{"formula": "BaTeSe2", "sg": "P4mm", "xc": "PET-OMat-S (machine-learned potential)", "mean atomic volume [A^3/atom]": 32.5}
{"formula": "Hg3 Te4 Zn1", "sg": "Amm2, No. 38", "xc": "Stillinger-Weber (force field)", "mean atomic volume [A^3/atom]": 32.3}
{"formula": "Cl6 Cs1 Hg1 Tl1", "sg": "P312, No. 149", "xc": "DFT-r2SCAN", "mean atomic volume [A^3/atom]": 35.4}
{"formula": "S1 Sc5 Ta4", "sg": "I4/mmm, No. 139", "xc": "DFT-PBEsol", "mean atomic volume [A^3/atom]": 20.3}
{"formula": "vacancy-ordered double perovskite K2SnI6", "sg": "Fm-3m, No. 225", "xc": "DFT-r2SCAN", "mean atomic volume [A^3/atom]": 43.7}
{"formula": "Cu1 Ge4 Se3 Te2", "sg": "I4mm, No. 107", "xc": "DFT (LDA)", "mean atomic volume [A^3/atom]": 21.9}
{"formula": "Ag1 Cu1 Hg1 Sn1 Te4", "sg": "I-4, No. 82", "case": "+1.5% biaxial strain in the (001) plane", "xc": "BEEF-vdW", "mean atomic volume [A^3/atom]": 34.7}
{"formula": "MnTe", "sg": "F-43m", "xc": "DFT (LDA)", "mean atomic volume [A^3/atom]": 28.0, "expt.": "MnTe (P63/mmc): volume 25.70 Å³/atom (300 K, diffraction)"}